Computed values

HSE06 gives Au6 Sb3 Se1 Te2 [Cm, #8] a calculated energy band gap of 0.00 eV.

LDA gives Hg1 Na2 S2 [I4/mmm, #139] (remark: doubtful) a me* of 0.34 m0.

In the lab, BeBr2 (Ibam) shows a highest zone-centre phonon of 585 cm⁻¹ (powder, Raman spectroscopy). r2SCAN+D3(BJ) predicts that alpha-beryllium bromide (remark: without LO-TO splitting) has a highest Γ-point phonon frequency of 598 cm^-1.

PBEsol gives Cr1 Ta2 V2 W1 [P4mm, #99] an electronic density of states near the Fermi level (within about 0.2 eV) of 1.117 states/eV per atom.

PBEsol predicts that B1 S3 Sc4 [Cmmm, #65] has a volume of 16.5 A^3/atom.

MACE-MPA-0 (machine-learned potential) predicts that Ag3 Al4 Cu1 Ta4 [P2/m, #10] has a speed of sound (shear waves, polycrystal) of 2.753 km/s and a θD from elastic constants of 363.4 K.

r2SCAN gives Al1 Ir1 Ni1 Ta1 [R3m, #160] a volume of 14.3 A^3/atom.

SOGGA gives Ir3 O8 Ti1 [R-3, #148] an electronic density of states near the Fermi level (within about 0.4 eV) of 0.446 states/eV per atom.

LDA predicts that HfZrO4 [Cmmm] (at 6 GPa) has a volume of 12.0 A^3/atom.

PET-OMat-S (machine-learned potential) predicts that Cu2Sb-type manganese aluminum germanide [P4/nmm, #129] (under 20 GPa pressure) has a wavenumber of the lowest-lying optical phonon at the Brillouin zone centre (negative if imaginary) of 140.8 cm^-1.

r2SCAN+D3(BJ) gives Cs1 K1 Li2 Te2 [P4mm, #99] a total (electronic + ionic) dielectric constant of 8.2.

r2SCAN gives C5 Ge3 [P1, #1] a compression modulus of 140 GPa.

r2SCAN+D3(BJ)-ATM gives La4 N2 S3 [C2/c, #15] (uniaxial [010] strain of -1.5%) a mean electronic dielectric constant ε∞ of 6.327 and a direction-averaged n(0) of 2.515.

HSE06 gives Cu3BiTe4 [I4/mmm] an electronic density of states near the Fermi level (within about 0.2 eV) of 0.529 states/eV per atom.

r2SCAN predicts that Ga1 In1 Pd2 [Cmmm, #65] has a volume of 16.0 A^3/atom.

PBEsol predicts that Hg5ZnSe2Te4 [P3m1] (on the lattice of Cd5ZnSe2Te4) has a wavenumber of the lowest-lying optical phonon at the Brillouin zone centre (negative if imaginary) of 14.57 cm^-1.